Computed values

[AM05] cubic BeLa3PS4 [P-43m, No. 215]: theoretical band gap = 1.6 eV
[HSE06 hybrid DFT] trigonal InGaAlP3 [P3m1, No. 156]: theoretical band gap = 2.0 eV
[GW (G0W0 from PBE)] orthorhombic ZrGeO4 (zirconium orthogermanate) [Cmmm, No. 65]: theoretical band gap = 3.0 eV
[HSE06 hybrid DFT] ZrSi2O6 [C2]: theoretical band gap = 7.0 eV
[DFT (PBE)] orthorhombic Ag2CuSn [Pmm2, No. 25], uniaxial [001] strain of +0.5%: theoretical band gap = 0.0 eV
[LAK] monoclinic GeHfO4 [P2_1/m, No. 11]: theoretical band gap = 4.4 eV
[r2SCAN meta-GGA] ZrTaGe2Si2 [C2]: theoretical band gap = 0.0 eV
[DFT (PBE)] rhombohedral MgGeN2 (magnesium germanium nitride) [R-3m, No. 166], biaxially strained by -1% in the (0001) plane: theoretical band gap = 2.6 eV; vs experimental value: MgGeN2 (Pna21): band gap 4.28 eV (film, optical transmittance)
[optB88-vdW] cubic LaAlO3 [Pm-3m], +0.75% shear strain between [110] and [001]: theoretical band gap = 3.3 eV; vs experimental value: unstrained LaAlO3 (amorphous): band gap 5.6 eV
[HSE06 hybrid DFT] trigonal Zr2HfO6 [P-3m1, No. 164]: theoretical band gap = 5.0 eV
[r2SCAN meta-GGA] trigonal ordered InAs0.5Sb0.5 [P3m1, No. 156], pressurized to 3 GPa: theoretical band gap = 0.0 eV; vs experimental value: InAs0.5Sb0.5 (alloy, zinc blende, F-43m): band gap 0.11 eV (film, 5 K, magneto-infrared transmission)
[DFT-LDA] rhombohedral AsI3 (arsenic(III) iodide) [R-3, No. 148], pressurized to 4 GPa: theoretical band gap = 1.6 eV; vs experimental value: AsI3 (R-3) at ambient pressure: band gap 2.08 eV (293 K, indirect, optical absorption)
[DFT (PBEsol)] BaTiO3 [Amm2]: theoretical band gap = 2.1 eV; vs experimental value: BaTiO3 (perovskite, P4mm): band gap 3.3 eV (approximate)
[DFT (PBEsol)] trigonal Zr2TiS6 [P-3m1, No. 164]: theoretical band gap = 0.0 eV
[mBJ] YAl2N3 [Immm]: theoretical band gap = 2.3 eV
[PW91] moissanite-6H (carborundum): theoretical band gap = 2.1 eV; vs experimental value: band gap 3.03 eV (6H, 300 K)